DFT results

compound; symmetry; theory; result; experiment
Zr2TiS2Se4; P3m1, #156; optB86b-vdW; density of electronic states g(E) within roughly 0.2 eV on either side of the Fermi level 0.156 states/eV per atom; -
Bi2CN2O2; P6_3/mmc, #194; GAM; "elastic stiffness coefficient c13 72.80 GPa; elastic stiffness coefficient c33 152.2 GPa; elastic stiffness coefficient c44 14.54 GPa; ν_VRH 0.379; v_L (polycrystal) 4.105 km/s; polycrystalline shear wave velocity 1.813 km/s"; -
Ir2Co3Ag; P3m1, #156; DFT-PBEsol; "unit-cell edge length a 2.651 Å; c-axis length 12.75 Å; density 14.32 g cm⁻³; mean nearest-neighbor separation 2.523 Å"; -
CoAu3In2; Cm, #8; HSEsol; total magnetic moment per atom 0.3 μB/atom; -
Mn4Fe4Ni; I4/mmm; MEAM (force field); "elastic stiffness coefficient c44 96.34 GPa; ν_VRH 0.326"; -
PbO; P63mc; DD-r2SCANH; calculated band gap E_g 2.8 eV; PbO (P4/nmm): band gap = 1.94 eV (300 K, optical absorption)
Ge2O3; Pnma; r2SCAN+rVV10; m_e* 0.85 mₑ; -
Cu4ZnGe; P-1, #2; PET-OMat-S (machine-learned potential); B_0 111 GPa; -